According to r²SCAN, ScFeZnGa4 in P4/mmm has a largest atomic magnetic moment of 2.19 μ_B, a net magnetization of 0.00 T, an absolute spin polarisation at the Fermi level of 0.0 % and an energy of the lowest non-ferromagnetic order relative to the ferromagnetic state of -147.1 meV per magnetic atom.
According to r²SCAN, CsLiWO₄ in Cc has a density of 4.48 g/cm^3, a formation energy with respect to competing phases of -25 meV atom⁻¹ and an atomisation energy per atom of 5.51 eV/atom.
According to DD-r2SCANH with spin-orbit coupling, scheelite-type KReO₄ has an Eg^dir − Eg (DD-r2SCANH) of 0.00 eV.
At the r²SCAN level, TaRh₂Ir in P4/mmm shows a density of 16.52 g/cm^3, a formation energy with respect to competing phases of -2 meV atom⁻¹, an atomisation energy per atom of 7.18 eV/atom and a density of states at the Fermi level of 0.39 per eV per atom.
According to r2SCAN+rVV10, Rb₂Hg₃Se₄ in C222 has a formation energy of -0.63 eV/atom.
At the r²SCAN level, ErPO4 in Cmcm shows a V/N of 13.0 Å³ per atom. In experiments on ErPO4 (I41/amd), the volume is 11.73 Å³/atom (diffraction).
According to HSE, BiHg2BeF7 in P-1 has a calculated minimum direct band gap of 4.13 eV, a calculated band gap including spin-orbit coupling of 3.90 eV, a density of 6.90 g/cm^3 and a formation energy with respect to competing phases of 12 meV atom⁻¹.
According to r2SCAN+rVV10, LiThSb₂ in P4/nmm has a formation energy of -0.90 eV/atom.
According to r²SCAN, CsLuS₂ in P6₃/mmc has a V/N of 27.8 Å³ per atom.
According to a learned potential, harmonic, on a structure that the potential relaxed and DFT didn't, LiBF₄ in I4₁/amd has a minimum optical mode frequency at Γ from a machine-learning force field (MLFF, imaginary modes negative) of 59 cm⁻¹, a ML-potential frequency of the top Gamma-point phonon excluding the LO shift of 1125 cm⁻¹, a MLIP-predicted frequency of the softest cell-doubling mode (negative for an unstable mode) of 31 cm⁻¹, an imaginary soft-mode frequency from an ML potential (most negative value, 0 if none) of 0 cm⁻¹, a highest phonon frequency from a machine-learned interatomic potential of 1241 cm⁻¹ and an average phonon frequency from a machine-learning interatomic potential of 432 cm⁻¹.
At the r²SCAN level, YFeSi in P4/nmm shows a formation energy of -0.55 eV/atom.
At the r²SCAN level, InHf₄N₃ in P6₃/mmc shows a Fermi velocity (RMS average) of 4.43 10⁵ m/s.